| formula | symmetry | system | method | remark | result | experimental value |
|---|---|---|---|---|---|---|
| tetragonal diindium selenide (In2Se) | I4/mmm, #139 | - | GGA-PBEsol | - | DOS near EF (about ±0.2 eV) 0.205 states/eV per atom; mean carrier speed at the Fermi energy 5.686 10⁵ m/s | - |
| monoclinic Al1 Ga2 In1 Sb4 | Cm, #8 | - | MACE-MPA-0 (machine-learned potential) | - | B0 47 GPa | - |
| pre-perovskite PbTiO3 | I4/m | +2% biaxial strain in the (001) plane | GGA-PBEsol | - | average volume per atom 14.9 Å³/atom | unstrained PbTiO3 (I4/m): volume 14.65 Å³/atom (293 K, diffraction) |
| orthorhombic Mo1 W1 | Cmmm, #65 | - | r²SCAN | - | ΔHf 0.00 eV per atom | - |
| lonsdaleite (carbon) | - | under biaxial strain of +1.6% in the (0001) plane | RPBE | - | average volume per atom 6.0 Å³/atom | unstrained C (P63/mmc): volume 5.56 Å³/atom (diffraction) |
| tetragonal Co1 Ni2 Si8 W1 | P4mm, #99 | - | PET-OMat-S (machine-learned potential) | without LO-TO splitting | highest phonon wavenumber at q = 0 (without LO–TO splitting) 398 cm^-1 | - |
| rock-salt TiN | Fm-3m | - | RPBE | - | DOS near EF (about ±0.2 eV) 0.437 states/eV per atom; mean carrier speed at the Fermi energy 6.886 10⁵ m/s | - |
| β-trisilicon tetranitride | - | under +4.5% shear between [0001] and [11-20] | RPBE | - | strain energy 6.720 meV per atom; shear stress 4.424 GPa | - |
| rhombohedral Ge1 Mg2 O6 Sn1 | R3, #146 | - | MACE-MPA-0 (machine-learned potential) | - | C44 97.09 GPa; VRH Poisson's ratio 0.265; polycrystalline P-wave velocity 7.615 km s⁻¹; speed of sound (shear waves, polycrystal) 4.305 km s⁻¹; θD^el 647.1 K | - |
| Fe3Co4Ni5 | Pmmm | - | GGA-PBE | - | DOS near EF (about ±0.4 eV) 0.867 states/eV per atom; spin polarization near EF -53.62 %; largest atomic spin magnetic moment 2.781 Bohr magnetons | - |
| tetragonal La1 V1 Zn2 | P4/mmm, #123 | same cell size and shape as LaMnZn2 | r²SCAN | doubtful | DOS near EF (about ±0.2 eV) 0.823 states/eV per atom | - |
| monoclinic Cu3 Pt1 | P2/m, #10 | - | GGA-PBE | - | DOS near EF (about ±0.2 eV) 0.395 states/eV per atom; mean carrier speed at the Fermi energy 6.269 10⁵ m/s | - |